DFT results

NbTa3W2 (space group P4/mmm); r²SCAN+rVV10; ΔHf -0.1 eV atom⁻¹
LaPdPt4 (space group Cmmm), at the lattice parameters of LaPdNi4; DFT (PBEsol) (remark: without LO-TO splitting); highest phonon wavenumber at q = 0 (without LO–TO splitting) 378 cm^-1
Ca3S5Se3Zn5 (space group P3m1); PET-OMat-S+D3(BJ) (machine-learned potential); ΔHf -1.1 eV atom⁻¹
BaO6Pt2Sr (space group Amm2); HSE06 hybrid DFT; calculated minimum direct band gap 2.572 eV
As2Cr3O2Sr2 (space group I-4m2), -3% biaxial strain parallel to (001), zero out-of-plane strain; HSE06 hybrid DFT; density of states within about 0.2 eV of the Fermi energy 0.269 states/eV per atom; spin polarisation of the electronic states near the Fermi level 29.52 %; maximum local spin moment 3.574 Bohr magnetons; energy difference ΔE with respect to the unstrained lattice 24.21 meV atom⁻¹; average in-plane normal stress (+ tensile, − compressive) -8.081 GPa; vs experimental value: unstrained As2Cr3O2Sr2 (I4/mmm): ordered moment 2.19 μB (for Cr, 4 K, neutron powder diffraction)
InKS2 (space group R-3m); SOGGA; volume 23 Å^3/atom; vs experimental value: InKS2 (C2/c): volume 27.91 Å³/atom (diffraction)
Ca3N2 (calcium nitride) (space group C2/m); PET-MAD-S 1.6 (machine-learned potential); lowest q = 0 optical phonon frequency ν_opt (minus sign if imaginary) 81.30 cm^-1
C3Si3Sn2 (space group Pm), +1% biaxial strain parallel to (100), zero out-of-plane strain; v2-sregTM; density of states within about 0.2 eV of the Fermi energy 0.187 states/eV per atom
N2VZr (space group Pmma); WC; density of states within about 0.2 eV of the Fermi energy 0.589 states/eV per atom; spin polarisation of the electronic states near the Fermi level 1.02 %; maximum local spin moment 0.468 Bohr magnetons
Cu2HgSSnTe3 (space group Cm), pressurized to 4.5 GPa; PET-OMat-S (machine-learned potential); volume 26 Å^3/atom
Al3InNP3 (space group P3m1); rVV10; ΔHf -0.5 eV atom⁻¹
TiAl (titanium aluminide) (space group P-6m2); DFT-LDA (remark: without LO-TO splitting); highest phonon wavenumber at q = 0 (without LO–TO splitting) 347 cm^-1